First-principles data

alpha-PbO2-type tin dioxide (Pbcn), under biaxial strain of -1.5% in the (100) plane by DFT-r2SCAN -> electron effective mass 0.21 m_e [measured: unstrained SnO2 (P42/mnm): electron mass = 0.3 m_e (density-of-states)]
InGeSb (Cm) by DFT (LDA) -> density of states N(E) averaged over approximately E_F ± 0.4 eV 0.423 states/eV per atom
Zn9Mn3Y (C2/m) by DFT-HSE06 (remark: not the ground state) -> net magnetization 0.9 μ_B/atom
IrWNb2O8 (Imm2) by DFT-r2SCAN -> atomic volume 11 Å3/atom
cubic perovskite calcium titanate by SevenNet-l3i5 (machine-learned potential) -> atomic volume 12 Å3/atom [measured: CaTiO3 (Pnma): volume = 11.17 Å³/atom (diffraction)]
CdAu2GeS4 (Pmn21), under biaxial strain of -1.6% in the (100) plane by DFT-r2SCAN -> longest center-to-vertex distance in the Cd coordination polyhedron 2.940 Å, (100) out-of-plane strain 1.246 %
ferruccite (NaBF4) (Cmcm) by DFT-PBEsol -> atomic volume 12 Å3/atom [measured: volume = 12.11 Å³/atom (diffraction)]
Y2Mg3O6 (R3m) by MACE-MPA-0 (machine-learned potential) (remark: without LO-TO splitting) -> highest phonon wavenumber at q = 0 (without LO–TO splitting) 620 cm-1
ZnCuV2 (Ama2) by DFT-r2SCAN -> density of states N(E) averaged over approximately E_F ± 0.2 eV 0.783 states/eV per atom
Nb3B4 (Immm), uniaxial strain ε = +1.2% along [100] by PET-OMat-S (machine-learned potential) -> E_strain 2.172 meV per atom, tension-positive uniaxial stress 5.538 GPa
CaSn4Se5 (R-3m) by PET-OMAD-S (machine-learned potential) -> atomic volume 26 Å3/atom
Y4Sb3Se (Pmm2) by PET-OMat-S (machine-learned potential) -> B_0 58 GPa
Bi2Ca2SrBaO (I4mm) by DFT-r2SCAN -> atomic volume 30 Å3/atom
AlInNa2Te4 (I-4) by DFT-PBEsol -> ε(0) 9
Rh3Mn2Sb (P-3m1), under biaxial strain of -3% in the (0001) plane by PET-OMat-S (machine-learned potential) -> atomic volume 15 Å3/atom
InSiO3 (P-31m), -3% uniaxial strain along [1-100] by GW (G0W0@r²SCAN) -> calculated direct band gap 4.510 eV